First-principles data

| formula | symmetry | system | functional | remark | result | lab value |
|---|---|---|---|---|---|---|
| CaPd₂Y | P4/mmm | - | SG4 | - | volume 21.2 Å³ per atom | - |
| CN6O | Pnma | at 2 GPa | HSE06+D3(BJ) | without LO-TO splitting | highest phonon wavenumber at q = 0 (without LO–TO splitting) 2370 cm-1 | - |
| LaNi₂Y | Pm | - | N12 | - | volume 20.9 Å³ per atom | - |
| AgHg₃ | Cmmm | - | HSE06 | - | volume 22.5 Å³ per atom | - |
| β-cristobalite silica | I4̄2d | - | PBEsol | - | volume 15.3 Å³ per atom | SiO2 (P3221): volume = 12.56 Å³/atom (diffraction) |
| AuCuIn4 | P4/mmm | +1% biaxial strain in the (110) plane, other dimensions held | HSE06 | - | density of states within about 0.2 eV of the Fermi energy 0.303 states/eV per atom; strain energy 2.132 meV per atom; average in-plane stress (tensile positive) 1.435 GPa | - |
| LiScSSe | P3m1 | - | r2SCAN | without LO-TO splitting | highest phonon wavenumber at q = 0 (without LO–TO splitting) 403 cm-1 | - |
| TaZrCrMo3 | R3m | - | PBEsol | - | bulk modulus B 225 GPa | - |